DFT results

With PBE, we obtain for zirconium carbosulfide MAX phase (P63/mmc) an electronic density of states near the Fermi level (within about 0.2 eV) of 0.205 states/eV per atom.
Calculations on In2Al2N3P (Pmm2) (ε_[100] = -1.5%, uniaxial) with PBE+D4 yield an electronic density of states near the Fermi level (within about 0.2 eV) of 0.089 states/eV per atom.
Calculations on TiSnS2Se2 (C2/m) with LDA yield an electronic density of states near the Fermi level (within about 0.2 eV) of 0.320 states/eV per atom.
Calculations on HfMoTe4 (P-6m2) with PBEsol yield an electronic density of states near the Fermi level (within about 0.2 eV) of 0.304 states/eV per atom.
With r2SCAN, we obtain for Zr2Ni2GeSi3 (Pm) an electronic density of states near the Fermi level (within about 0.2 eV) of 0.531 states/eV per atom.
Calculations on MoSi2-type Au2Al (I4/mmm) with PBEsol+D3(BJ) yield an electronic density of states near the Fermi level (within about 0.2 eV) of 0.228 states/eV per atom and a mean magnitude of the group velocity on the Fermi surface of 11.72 10⁵ m/s.
Calculations on RuMoN2 (R-3m) with WC yield an electronic density of states near the Fermi level (within about 0.2 eV) of 0.685 states/eV per atom and a mean magnitude of the group velocity on the Fermi surface of 4.664 10⁵ m/s.
Calculations on MoNbAl6 (C2/m) with PBEsol yield an electronic density of states near the Fermi level (within about 0.2 eV) of 0.413 states/eV per atom.
With r2SCAN, we obtain for Ti5Te4 (I4/m) an electronic density of states near the Fermi level (within about 0.2 eV) of 0.721 states/eV per atom.
Calculations on CaLu2ZrCu4 (R-3m) (ε_[0001] = -1.5%, uniaxial) with PBEsol yield an electronic density of states near the Fermi level (within about 0.2 eV) of 0.775 states/eV per atom.
With SCAN, we obtain for Ag3Cu3Sn2 (Pmm2) an electronic density of states near the Fermi level (within about 0.2 eV) of 0.271 states/eV per atom.
Calculations on Au2Bi2PNCl2 (R3m) with vdW-DF-C09 yield an electronic density of states near the Fermi level (within about 0.2 eV) of 0.301 states/eV per atom.
Calculations on SnSi3C2Ge2 (Pmm2) with PBEsol yield an electronic density of states near the Fermi level (within about 0.2 eV) of 0.299 states/eV per atom.
With PBEsol, we obtain for TiMoGe2Si2 (F222) an electronic density of states near the Fermi level (within about 0.2 eV) of 0.443 states/eV per atom.
Calculations on Pt5PdGe2Si (Amm2) (under 6 GPa) with r2SCAN+rVV10 yield an electronic density of states near the Fermi level (within about 0.2 eV) of 0.204 states/eV per atom.
With PBE, we obtain for Sn2CO (R-3m) an electronic density of states near the Fermi level (within about 0.2 eV) of 0.417 states/eV per atom and a mean magnitude of the group velocity on the Fermi surface of 5.988 10⁵ m/s.
Calculations on Cu2NiSnSe4 (I-4) (+0.5% biaxial strain in the (110) plane) with PBE yield an electronic density of states near the Fermi level (within about 0.2 eV) of 0.729 states/eV per atom.
In the lab, VN (Fm-3m) shows a shear modulus of 142 GPa (NaCl type) and a Young's modulus of 380 GPa (cubic, 298 K). In the lab, VN (Fm-3m) shows a C11 of 533 GPa (film, line-focus acoustic microscopy). In the lab, VN (cubic, Fm-3m) shows a C12 of 121 GPa (epitaxial single-crystal film on MgO(001), 1.2 um thick, SAW velocity directional variation). Calculations on rock-salt VN (Fm-3m) with PBEsol yield an electronic density of states near the Fermi level (within about 0.2 eV) of 0.797 states/eV per atom, a mean magnitude of the group velocity on the Fermi surface of 4.510 10⁵ m/s, a polycrystalline shear modulus in the Voigt-Reuss-Hill approximation of 176.9 GPa, a polycrystalline Young's modulus (Hill) of 453.2 GPa, a C11 of 694.7 GPa and a C12 of 169.9 GPa.
With vdW-DF-C09, we obtain for RuCoNi (C2/m) (ε_[010] = +3%, uniaxial) an electronic density of states near the Fermi level (within about 0.2 eV) of 1.517 states/eV per atom, a spin polarisation near the Fermi level of -18.90 % and a maximum local spin moment of 1.433 Bohr magnetons.
Calculations on PbSnSbBi (R3m) with r2SCAN+rVV10 yield an electronic density of states near the Fermi level (within about 0.2 eV) of 0.495 states/eV per atom and a mean magnitude of the group velocity on the Fermi surface of 6.806 10⁵ m/s.
With revPBE, we obtain for Nb3Mo3Al2 (R32) (+2% biaxial strain parallel to (0001), zero out-of-plane strain) an electronic density of states near the Fermi level (within about 0.2 eV) of 1.011 states/eV per atom, an elastic strain energy of 15.74 meV/atom and a mean biaxial stress (tension positive) of 7.383 GPa.
With r2SCAN+rVV10, we obtain for ZrRuSi2 (Pmn21) an electronic density of states near the Fermi level (within about 0.2 eV) of 0.477 states/eV per atom.
With vdW-DF, we obtain for AlBAs2 (P-3m1) an electronic density of states near the Fermi level (within about 0.2 eV) of 0.391 states/eV per atom.
Calculations on WMoN2 (P-3m1) (+2.4% isotropic strain within the (10-10) plane) with WC yield an electronic density of states near the Fermi level (within about 0.2 eV) of 0.487 states/eV per atom, a mean magnitude of the group velocity on the Fermi surface of 6.854 10⁵ m/s, an elastic strain energy of 28.10 meV/atom and a mean biaxial stress (tension positive) of 17.77 GPa.
Calculations on Ge3C (P3m1) with r2SCAN+D3(BJ) yield an electronic density of states near the Fermi level (within about 0.2 eV) of 0.142 states/eV per atom.
With WC, we obtain for Cu2GePAs (P4mm) an electronic density of states near the Fermi level (within about 0.2 eV) of 0.357 states/eV per atom.
Calculations on PbCdS2 (P-6m2) (lattice fixed to that of PbCdSe2) with SCAN (remark: doubtful: a control may not isolate what it is meant to, or may not be quite as described) yield an electronic density of states near the Fermi level (within about 0.2 eV) of 0.365 states/eV per atom.
Calculations on LuPb2AsS6 (P4/mmm) with PBEsol yield an electronic density of states near the Fermi level (within about 0.2 eV) of 0.683 states/eV per atom.
Calculations on HfTa3C4 (C2/m) with TPSS yield an electronic density of states near the Fermi level (within about 0.2 eV) of 0.290 states/eV per atom.
Calculations on tetragonal NbRu (ε_[110] = -1%, uniaxial) with PBEsol yield an electronic density of states near the Fermi level (within about 0.2 eV) of 1.147 states/eV per atom, a mean magnitude of the group velocity on the Fermi surface of 4.712 10⁵ m/s, an elastic strain energy of 0.918 meV/atom and a stress along the uniaxial loading direction (positive for tension) of -1.682 GPa.
As measured, Mn3AlC (Pm-3m) has an ordered moment of 1.25 μB (perovskite type, for Mn). Calculations on Mn3AlC (Pm-3m) with RPBE yield an electronic density of states near the Fermi level (within about 0.2 eV) of 0.841 states/eV per atom, a spin polarisation near the Fermi level of -40.05 % and a maximum local spin moment of 1.437 Bohr magnetons.
With LDA, we obtain for ζ′-Au5Sn an electronic density of states near the Fermi level (within about 0.2 eV) of 0.264 states/eV per atom.